When In4Al2B2Sb3As5 (space group Amm2) is calculated with r²SCAN, the mean atomic volume is 25.1 Å³ per atom.

We ran r²SCAN on trigonal Al₂C₂Nb₃Ti (space group No. 156) and found that its near-Fermi-level density of states (DOS, window half-width ≈ 0.2 eV) is 0.359 states/eV per atom.

We ran rigid-ion Morse (force field) on rhombohedral MgO₈Zn₇ (space group No. 160) (under biaxial strain of -1.5% in the (101̄0) plane, other dimensions fixed) and found that its energy difference ΔE with respect to the unstrained lattice is 5.649 meV/atom and its average in-plane stress (σxx + σyy)/2 (tensile > 0) is -5.336 GPa.

We ran GGA-PBE on rock-salt SbSc (space group No. 225) and found that its length of lattice vector a is 5.891 Å, its D_calc is 5.418 g/cm³ and its average nearest-neighbor distance is 2.945 Å. In experiments on SbSc (Fm-3m), a = 5.859 Å (NaCl type).

We ran MACE-MPA-0 (machine-learned potential) on orthorhombic CoO₄V (space group No. 65) and found that its B0 is 110 GPa.

When tetragonal AlAs₃In₂ (space group No. 119) is calculated with r²SCAN, the hole effective mass (harmonic mean over directions) is 0.126 m₀.

When 3R-MoS₂ (space group No. 160) (ε_biax = +1.5% in the (0001) plane) is calculated with PBE+D3(BJ), the out-of-plane strain normal to (0001) is -0.788 %.

We ran r²SCAN on tetragonal N₅NbTi₃Zr (space group No. 107) (ε_biax = +1.5% in the (001) plane) and found that its near-Fermi-level density of states (DOS, window half-width ≈ 0.2 eV) is 0.426 states/eV per atom, its energy difference ΔE with respect to the unstrained lattice is 8.789 meV/atom and its average in-plane stress (σxx + σyy)/2 (tensile > 0) is 8.903 GPa.

We ran r²SCAN on hexagonal NaPSn (space group No. 186) and found that its mean atomic volume is 25.6 Å³ per atom.

We ran SevenNet-l3i5 (machine-learned potential) on cubic Br₃PbRb (space group No. 221) and found that its mean atomic volume is 42.9 Å³ per atom.

We ran DFT-LDA on tetragonal OZn (space group No. 131) (remark: without LO-TO splitting) and found that its top zone-centre optical mode is 663 cm^-1. As measured, OZn (P63mc) has a highest zone-centre phonon of 552 cm⁻¹ (the silent B1 mode, at 10 K, by inelastic neutron scattering, on a single crystal).

When tetragonal LuNbO₄ (space group No. 115) (8 GPa) is calculated with GGA-PBEsol, the mean atomic volume is 10.6 Å³ per atom.

We ran GGA-PBEsol on monoclinic CoNi₃Si₄ (space group No. 6) (ε_biax = -1.5% in the (010) plane) and found that its mean atomic volume is 11.7 Å³ per atom.

When BaPb3 (space group R-3m) (+0.75% shear strain between [0001] and [11-20]) is calculated with r²SCAN, the average nearest-neighbor distance is 3.377 Å, the smallest first-neighbour distance of barium is 3.696 Å and the distance from barium to the furthest atom in its first coordination sphere is 3.773 Å.

We ran PBE+D3(BJ) on a sheet of In₂STe₂ and found that its lowest optical phonon frequency at Γ (imaginary shown as negative) is 14.75 cm^-1.

When hexagonal AlO₂Se₂V (space group No. 187) is calculated with PBE+D3(BJ), the spin polarization around the Fermi energy is -32.46 % and the maximum spin magnetic moment on a single atom is 0.389 μB.